First-principles data

| formula | symmetry | system | functional | result | measured |
|---|---|---|---|---|---|
| TiNb3N4 | P-6m2 | (0001) plane strained biaxially by -3% | PET-MAD-S 1.6 (machine-learned potential) | strain energy 36.60 meV per atom; half-trace of the in-plane stress tensor (compression negative) -19.32 GPa | - |
| Zr4HfN5 | R-3m | - | PET-MAD-S 1.6 (machine-learned potential) | bulk modulus K 210 GPa | - |
| dicobalt arsenide (Co2As) | P4/nmm | - | r2SCAN+rVV10 | magnetic moment 0.45 μB per atom | - |
| L12 MnPt3 | Pm-3m | - | revPBE | average volume per atom 15.4 Å3/atom | volume 14.80 Å³/atom (diffraction) |
| Zn3SiO5 | R3m | - | rigid-ion Morse (force field) | average volume per atom 11.5 Å3/atom | - |
| BiAsTa2O4S4 | - | sheet | PBEsol | electron effective mass 0.53 m_e | - |
| Pd3IrSi4 | Pm | - | PET-OMat-S (machine-learned potential) | arithmetic mean of the Voigt and Reuss shear moduli 66.72 GPa; Young's modulus (Voigt–Reuss–Hill average) 175.6 GPa | - |
| NiTi2HfSi4 | Pm | - | LDA | electronic density of states near the Fermi level (within about 0.2 eV) 0.585 states/eV per atom | - |
| lanthanum chromite (LaCrO3) | R-3c | - | SevenNet-0 (machine-learned potential) | average volume per atom 12.2 Å3/atom | volume 11.79 Å³/atom (diffraction) |
| antiperovskite PbSr3O | Pm-3m | - | MACE-MPA-0 (machine-learned potential) | average volume per atom 28.0 Å3/atom | volume 27.32 Å³/atom (diffraction) |
| Au5K | P6/mmm | - | MACE-MPA-0 (machine-learned potential) | average volume per atom 22.3 Å3/atom | volume 20.75 Å³/atom (diffraction) |
| LiNa5S6 | Amm2 | - | PET-MAD-S 1.6 (machine-learned potential) | average volume per atom 21.4 Å3/atom | - |
| HfTi2VSe8 | P2 | - | AM05 | magnetic moment 0.09 μB per atom | - |
| HZO (HfZrO4) | I-4m2 | - | PET-OMat-S (machine-learned potential) | single-crystal elastic constant C44 33.41 GPa | - |
| Ga2AlIn3N6 | P31m | - | PBEsol | electron effective mass 0.09 m_e | - |
| GeSi5N8 | I-4 | (100) plane strained biaxially by +1.5% | PBEsol | softest optical mode frequency at q = 0 (negative if unstable) 219.7 cm^-1; orientationally averaged electronic relative permittivity ε_r,∞ 4.948; zero-frequency electronic refractive index (directional average) 2.224 | - |